At the HSE06 level, TeSeO4 in Ima2 shows a theoretical least direct gap of 4.44 eV, a theoretical band gap with spin-orbit coupling of 4.15 eV, a density of 4.63 g/cm³ and an energy above competing phases of -22 meV/atom. Measurements on TeSeO4 (Cc) find a density of 4.927 g/cm³ (X-ray diffraction). At the HSE06 level, HgCd₃Se₄ in I-42m shows a theoretical least direct gap of 1.08 eV. At the HSE06 level, PbSn₂PoTe₂ in Pnma shows a theoretical least direct gap of 0.78 eV. At the HSE06 level, cubic Th3P4-type Ti₃N₄ shows a theoretical least direct gap of 1.04 eV, a density of 5.27 g/cm³ and an energy above competing phases of 246 meV/atom. At the r2SCANh level, BaTaNbO6 in P2/m shows a theoretical least direct gap of 4.53 eV, a theoretical band gap with spin-orbit coupling of 3.93 eV, a density of 6.79 g/cm³ and an energy above competing phases of 1 meV/atom. According to r²SCAN, Sc₃Ni₂AuSiSb₂ in P3m1 has a theoretical least direct gap of 0.98 eV. According to HSEsol, CsCuZnTiSe₄ in Ama2 has a theoretical least direct gap of 2.46 eV, a theoretical band gap with spin-orbit coupling of 2.45 eV, a density of 4.69 g/cm³ and an energy above competing phases of 12 meV/atom. At the HSE06 level, HfTiTaNb3O8N4 in P21 shows a theoretical least direct gap of 3.12 eV, a theoretical band gap with spin-orbit coupling of 3.05 eV, a density of 7.60 g/cm³ and an energy above competing phases of 23 meV/atom. At the HSE06 level, ThMo₆Se₂S₆ in R-3 shows a theoretical least direct gap of 1.50 eV. According to HSE06, NaCd₂InS₄ in I-42m has a theoretical least direct gap of 2.52 eV. At the HSE06 level, Sn₄GeSi₃ in P-43m shows a theoretical least direct gap of 0.80 eV. According to HSE06, MoNOF₇ in R3m has a theoretical least direct gap of 4.38 eV. At the HSE06 level, LiZnGaO₃ in Cmc2₁ shows a theoretical least direct gap of 2.81 eV, a density of 4.68 g/cm³ and an energy above competing phases of 41 meV/atom. At the HSE06 level, KLa2Ga3Ge5As4O2 in P2/m shows a theoretical least direct gap of 0.61 eV, a density of 5.23 g/cm³ and an energy above competing phases of 1 meV/atom. At the HSE06 level, α-GeS shows a theoretical least direct gap of 0.67 eV and a theoretical band gap with spin-orbit coupling of 0.33 eV. Experiment gives GeS (Pnma) a smallest direct gap of 1.59 eV (single crystal, 295 K, photoreflectance) and a band gap of 1.6 eV. According to HSE06+D3, AsCl2F in Pnma has a theoretical least direct gap of 5.44 eV, a density of 2.79 g/cm³ and an energy above competing phases of 25 meV/atom.